We ran optPBE-vdW on TiAu6In (space group C2/m) and found that its D(E) averaged from about 0.2 eV below to about 0.2 eV above E_F is 0.409 states/eV per atom.

When 2H-NiBaO3 (space group P63/mmc, No. 194) ((11-20)-plane biaxial strain: +2%) is calculated with HSE, the calculated bandgap energy is 3.1 eV.

When Nb4Ta3Mo2 (space group P-3m1) (at 8 GPa) is calculated with HSE (remark: doubtful), the D(E) averaged from about 0.2 eV below to about 0.2 eV above E_F is 0.796 states/eV per atom.

We ran SOGGA on GaCr2N (space group R3m, No. 160) (non-spin-polarized) and found that its V/N is 11 Å^3/atom.

When Al2AgS4 (space group P-42m, No. 111) ((001)-plane biaxial strain: +1.5%) is calculated with r2SCAN+D3(BJ)-ATM, the V/N is 22 Å^3/atom.

We ran GGA-PBEsol on Sn3TiS6Se2 (space group C2, No. 5) ((100)-plane biaxial strain: -1.6%) and found that its E_strained − E_unstrained is 2.371 meV atom⁻¹ and its average of the two in-plane principal stresses (tension taken as positive) is -0.985 GPa.

We ran HSE on V2CuO6 (space group P-1, No. 2) and found that its calculated bandgap energy is 3.5 eV.

We ran GGA-PBEsol on BeZnTe2 (space group P-4m2) (+0.75% biaxial strain in the (001) plane) and found that its relative change in the (001) interplanar spacing is -0.725 %.

When ZnNa2Br2I2 (space group P1, No. 1) is calculated with RS-DDH, the calculated bandgap energy is 5.8 eV.

When Rb2CaSe2O8 (space group R-3m) (-2.25% biaxial strain in the (0001) plane) is calculated with DSH, the calculated lowest direct bandgap is 8.630 eV.

When hcp Si (space group P63/mmc) is calculated with PET-OMAD-S (machine-learned potential) (remark: doubtful: it includes the strain energy of another functional's geometry), the relative energy E_rel (reference: Pm-3m structure) is 133.1 meV atom⁻¹.

When SnV3O8 (space group P2, No. 3) ((100)-plane biaxial strain: +1.5%) is calculated with MGGAC, the D(E) averaged from about 0.4 eV below to about 0.4 eV above E_F is 0.183 states/eV per atom, the spin polarization near the Fermi level is 99.99 % and the maximum spin magnetic moment on a single atom is 1.168 μ_B.

We ran GGA-PBEsol on TiO (space group P-62m) and found that its V/N is 10 Å^3/atom. As measured, TiO (Fm-3m) has a volume of 9.11 Å³/atom (diffraction).

We ran HSE on Ag3Cd2F7 (space group I4/mmm) (at 16 GPa) and found that its calculated lowest direct bandgap is 2.693 eV.

We ran HSE on Ca2Fe2Cu (space group Immm) (remark: not the ground state; doubtful: it relaxed to a cell whose proportions differ from the given one's by over 8%) and found that its net magnetization is 1.2 Bohr magnetons per atom.

We ran GGA-PBEsol on Al4CuCoO8 (space group F-43m, No. 216) and found that its V/N is 9 Å^3/atom.